hafnon (HfSiO4) (-2% biaxial strain in the (110) plane) was studied in DFT (LDA), where its mean atomic volume equals 10.3 Å3/atom. In the lab, unstrained HfSiO4 (I41/amd) shows a volume of 10.73 Å³/atom (diffraction). Na2LaBiTeS3 (space group Pm) (-0.5% uniaxial strain along [001]) was studied in MACE-MPA-0+D3(BJ) (machine-learned potential), where its mean atomic volume equals 25.9 Å3/atom. rhombohedral Ge2Si3C2 (space group R3m) was studied in DFT-r2SCAN, where its mean atomic volume equals 15.0 Å3/atom. Within DFT-HSE06, orthorhombic Ge2N2O (space group Cmc21) is found to have a mean atomic volume of 13.9 Å3/atom. Experimentally, it has a volume of 13.68 Å³/atom (diffraction). cubic CrAu3 (space group Pm-3m) was studied in SevenNet-l3i5 (machine-learned potential), where its mean atomic volume equals 17.6 Å3/atom. Within DFT-r2SCAN, Y2Au2Te (space group P-6m2) is found to have a mean atomic volume of 26.7 Å3/atom. Cd4PbTe5 (space group R3m) was studied in DFT-PBEsol, where its mean atomic volume equals 36.3 Å3/atom. Within BLYP+U, orthorhombic KHfF5 (space group Immm) is found to have a mean atomic volume of 21.5 Å3/atom. Within PET-OMAD-S (machine-learned potential), PbGe5Si2 (space group Pmm2) is found to have a mean atomic volume of 23.9 Å3/atom. rhombohedral AlBAsSb (space group R3m) was studied in SevenNet-0 (machine-learned potential) (remark: doubtful: it relaxed to a cell whose proportions differ from the given one's by over 8%), where its mean atomic volume equals 20.2 Å3/atom. Within DFT-PBEsol, cubic HfIrCuAl (space group F-43m) is found to have a mean atomic volume of 15.1 Å3/atom. Within DFT-r2SCAN, orthorhombic SrO2 (space group Cmcm) (-3% uniaxial strain along [100]) is found to have a mean atomic volume of 17.2 Å3/atom. In experiments on unstrained SrO2 (I4/mmm), the volume is 13.76 Å³/atom (diffraction).